DFT results

When B7PSb6 (I-4m2, tetragonal) is calculated with r²SCAN, the calculated band gap is 0.15 eV.

When PbSiO4 (C222_1, orthorhombic) is calculated with TASK, the calculated band gap is 2.40 eV.

We ran HSEsol on GaAlN2 (Pmmn, orthorhombic) and found that its calculated band gap is 3.42 eV.

We ran HSE on Ga2AlBi3 (Pmm2, orthorhombic) and found that its calculated band gap is 0.00 eV.

We ran HSE on A15 Ta3Au (+1% strain applied along the [001] axis) and found that its calculated band gap is 0.00 eV. As measured, unstrained Ta3Au (A15, Pm-3n) has a band gap of 0 eV (a metal, no gap).

We ran vdW-DF2 on BaLaCuS2Se (Cmcm, orthorhombic) and found that its calculated band gap is 1.62 eV.

When Ag2HgGeSe2Te2 (Fmm2, orthorhombic) (-3% strain applied along the [100] axis) is calculated with sX-LDA, the calculated band gap is 0.00 eV.

When W3MoSe2Te6 (P3m1, trigonal) (+2.4% strain applied along the [1-100] axis) is calculated with TASK (remark: doubtful: the gap is so narrow that the bands may be crossed or inverted), the calculated band gap is 0.14 eV.

We ran r2SCAN+D3(BJ)-ATM on Al3GaN3P (Cm) and found that its calculated band gap is 0.64 eV.

We ran B3LYP on Sr3S2Se (P-3m1, trigonal) (in the unit cell of Ba3S2Se) and found that its calculated band gap is 3.82 eV.

We ran HSE12s on SiP (R3m, rhombohedral) and found that its calculated band gap is 0.76 eV. Experimentally, SiP (Cmc21) has a band gap of 1.71 eV.

We ran LDA on SrCaO2 (P4/nmm) (2 + 2 superlattice) and found that its calculated band gap is 3.28 eV.